Simulation summary

PBEsol predicts that TaN (P63/mmc) has a mean atomic volume of 10.5 A^3/atom. Experimentally, it has a volume of 9.89 Å³/atom (diffraction). r2SCAN predicts that Ni2SbBr (P-6m2) (remark: doubtful: it relaxed to a cell whose proportions differ from the given one's by over 8%) has a mean atomic volume of 18.3 A^3/atom. MACE-MPA-0 (machine-learned potential) predicts that In₂AlSb₃ (I4̄m2, #119) has a mean atomic volume of 33.8 A^3/atom. MACE-MPA-0 (machine-learned potential) predicts that Ni₃Fe (R3̄m, #166) has a mean atomic volume of 11.2 A^3/atom. Experimentally, Ni3Fe (Pm-3m) has a volume of 11.14 Å³/atom (diffraction).